Ni$_2$CuSn (I$\bar{4}$m2, No. 119)
functional: r2SCAN
density: 9.593 g/cm³
mean distance to the nearest neighbour: 2.633 Å
lattice constant a: 3.723 Å
lattice constant c: 7.482 Å
mean distance from the Sn site to its 12 nearest neighbours: 2.637 Å

W$_3$Ta (Pm$\bar{3}$n, No. 223)
functional: r2SCAN
density: 18.16 g/cm³
mean distance to the nearest neighbour: 2.634 Å
lattice constant a: 5.116 Å
mean distance from the Ta site to its 12 nearest neighbours: 2.860 Å

Zr$_4$Cu (I4/mmm, No. 139)
functional: r2SCAN
density: 6.846 g/cm³
mean distance to the nearest neighbour: 2.978 Å
lattice constant a: 3.191 Å
lattice constant c: 20.42 Å
mean distance from the Cu site to its 12 nearest neighbours: 2.961 Å

RbPbBr3 (Pnma)
functional: r2SCAN
density: 4.904 g/cm³
mean distance to the nearest neighbour: 3.088 Å
lattice constant a: 9.538 Å
lattice constant b: 4.590 Å
lattice constant c: 16.47 Å
mean distance from Rb to its 9 nearest neighbours: 3.655 Å
measured: a = 9.354, b = 4.591, c = 16.372 Å (on the paper's own axes)

Ta$_2$AsP$_3$ (P1, No. 1)
functional: r2SCAN
density: 8.887 g/cm³
mean distance to the nearest neighbour: 2.497 Å
mean distance from As to its 5 nearest neighbours: 2.611 Å
mean distance from P to its 5 nearest neighbours: 2.604 Å

VAu (P4/nmm, No. 129)
functional: r2SCAN
density: 13.27 g/cm³
mean distance to the nearest neighbour: 2.672 Å
lattice constant a: 3.201 Å
lattice constant c: 6.057 Å
mean distance from the V site to its 14 nearest neighbours: 2.874 Å

Sr$_3$CaSe$_8$ (P2, No. 3)
functional: HSE06
density: 4.523 g/cm³
mean distance to the nearest neighbour: 2.644 Å
lattice constant a: 8.771 Å
lattice constant b: 4.705 Å
lattice constant c: 9.258 Å
β of the conventional cell: 116.1 °

YNi$_2$P$_2$ (P$\bar{3}$m1, No. 164)
functional: r2SCAN
density: 5.701 g/cm³
mean distance to the nearest neighbour: 2.328 Å
lattice constant a: 3.760 Å
lattice constant c: 6.381 Å
mean distance from the Y site to its 6 nearest neighbours: 2.821 Å

ScGa$_2$AlN$_4$ (P2/m, No. 10)
functional: r2SCAN
density: 5.734 g/cm³
mean distance to the nearest neighbour: 2.095 Å
lattice constant a: 5.176 Å
lattice constant b: 3.034 Å
lattice constant c: 5.222 Å
β of the conventional cell: 109.3 °

Cs$_4$K$_2$Rb$_2$Se$_3$S (Fmm2, No. 42)
functional: HSE06
density: 3.237 g/cm³
mean distance to the nearest neighbour: 3.476 Å
lattice constant a: 11.49 Å
lattice constant b: 11.53 Å
lattice constant c: 16.27 Å
mean distance from S to its 8 nearest neighbours: 3.475 Å

Na$_6$AsPS$_8$ (Pm, No. 6)
functional: r2SCAN
density: 1.966 g/cm³
mean distance to the nearest neighbour: 2.334 Å
lattice constant a: 6.760 Å
lattice constant b: 8.526 Å
lattice constant c: 7.333 Å
β of the conventional cell: 90.25 °

NiCo$_2$Pt (P4/mmm, No. 123)
functional: r2SCAN
density: 12.82 g/cm³
mean distance to the nearest neighbour: 2.540 Å
lattice constant a: 3.593 Å
lattice constant c: 3.731 Å
mean distance from the Ni site to its 12 nearest neighbours: 2.573 Å

ScPd4CuGa2 (P4/mmm)
functional: r2SCAN
density: 9.456 g/cm³
mean distance to the nearest neighbour: 2.660 Å
mean distance from the Cu site to its 8 nearest neighbours: 2.641 Å

ZnHg$_3$Se$_2$Te$_2$ (Cmm2, No. 35)
functional: PBEsol
density: 7.514 g/cm³
mean distance to the nearest neighbour: 2.594 Å
lattice constant a: 8.744 Å
lattice constant b: 8.823 Å
lattice constant c: 6.189 Å
mean distance from the Zn site to its 4 nearest neighbours: 2.554 Å

NaMgAs (P$\bar{6}$m2, No. 187)
functional: HSE06
density: 2.622 g/cm³
mean distance to the nearest neighbour: 2.833 Å
lattice constant a: 4.383 Å
lattice constant c: 4.653 Å
mean distance from the Mg site to its 3 nearest neighbours: 2.530 Å

In2NBi (P4/nmm)
functional: PBEsol
density: 8.751 g/cm³
mean distance to the nearest neighbour: 2.449 Å
lattice constant a: 4.449 Å
lattice constant c: 8.679 Å
mean distance from the In site to its first shell of neighbours: 2.281 Å

Al$_2$SbAs (P$\bar{4}$m2, No. 115), 4 + 4 superlattice
functional: r2SCAN
density: 3.998 g/cm³
mean distance to the nearest neighbour: 2.559 Å
lattice constant a: 4.198 Å
lattice constant c: 23.63 Å
mean distance from As to its 4 nearest neighbours: 2.499 Å
mean distance from Sb to its 4 nearest neighbours: 2.637 Å

Ti$_2$NiAl$_8$ (P4/mmm, No. 123)
functional: r2SCAN
density: 3.651 g/cm³
mean distance to the nearest neighbour: 2.610 Å
lattice constant a: 4.011 Å
lattice constant c: 10.47 Å
mean distance from the Ti site to its 12 nearest neighbours: 2.811 Å

La$_3$Y$_3$Au$_4$Zn$_2$ (I4/mmm, No. 139)
functional: r2SCAN
density: 8.914 g/cm³
mean distance to the nearest neighbour: 3.142 Å
lattice constant a: 5.214 Å
lattice constant c: 21.95 Å
mean distance from Y to its 8 nearest neighbours: 3.186 Å
mean distance from La to its 8 nearest neighbours: 3.185 Å

Ba$_2$Ag$_2$IBr$_5$ (Cm, No. 8)
functional: r2SCAN
density: 4.755 g/cm³
mean distance to the nearest neighbour: 2.835 Å
lattice constant a: 14.70 Å
lattice constant b: 9.982 Å
lattice constant c: 4.842 Å
β of the conventional cell: 91.80 °

TiW$_5$Sb$_2$ (P$\bar{4}$m2, No. 115)
functional: r2SCAN
density: 15.13 g/cm³
mean distance to the nearest neighbour: 2.614 Å
lattice constant a: 5.127 Å
lattice constant c: 5.056 Å
mean distance from the W site to its 14 nearest neighbours: 2.965 Å

Ga5PAs4 (I-4m2)
functional: r2SCAN
density: 5.075 g/cm³
mean distance to the nearest neighbour: 2.429 Å
lattice constant a: 3.979 Å
lattice constant c: 28.07 Å
mean distance from the Ga site to its 4 nearest neighbours: 2.435 Å

LiHfNO (Pmmn, No. 59)
functional: PBEsol
density: 8.529 g/cm³
mean distance to the nearest neighbour: 2.119 Å
lattice constant a: 3.159 Å
lattice constant b: 4.269 Å
lattice constant c: 6.220 Å
mean distance from the Hf site to its 6 nearest neighbours: 2.145 Å

HfCu$_2$Zn (Fm$\bar{3}$m, No. 225)
functional: PBEsol
density: 10.93 g/cm³
mean distance to the nearest neighbour: 2.635 Å
lattice constant a: 6.086 Å
mean distance from the Hf site to its 8 nearest neighbours: 2.635 Å